Measurements on NaCl (Fm-3m) find a highest zone-centre phonon of 164 cm⁻¹ (film, far-infrared transmission). NaCl was studied in DFT-PBEsol (remark: without LO-TO splitting), where its highest-frequency Γ mode without LO–TO splitting equals 167 cm-1.
Within rVV10, MgTiAuLi [F4̄3m] (remark: without LO-TO splitting) is found to have a highest-frequency Γ mode without LO–TO splitting of 369 cm-1.
FeRhNi₄ [Amm2] was studied in MACE-MPA-0 (machine-learned potential) (remark: without LO-TO splitting), where its highest-frequency Γ mode without LO–TO splitting equals 257 cm-1.
In experiments on Ge3Si7 (alloy, Fd-3m), the highest zone-centre phonon is 499 cm⁻¹ (film, Raman). Ge₃Si₇ [R3m] (-0.75% biaxial strain parallel to (0001)) was studied in DFT-PBEsol (remark: without LO-TO splitting), where its highest-frequency Γ mode without LO–TO splitting equals 497 cm-1.
Cd₂Hg₂ZnSe₅ [R3m] was studied in BEEF-vdW (remark: without LO-TO splitting), where its highest-frequency Γ mode without LO–TO splitting equals 204 cm-1.
Within PET-MAD-S 1.6 (machine-learned potential), LaRu₂SiAs [I4mm] (+0.5% biaxial strain parallel to (001)) (remark: without LO-TO splitting) is found to have a highest-frequency Γ mode without LO–TO splitting of 322 cm-1.
InB3P4 [Cm] was studied in DFT-PBEsol (remark: without LO-TO splitting), where its highest-frequency Γ mode without LO–TO splitting equals 755 cm-1.
Within DFT (LDA), MgIn₂SnAs₄ [I4̄2m] (remark: without LO-TO splitting) is found to have a highest-frequency Γ mode without LO–TO splitting of 300 cm-1.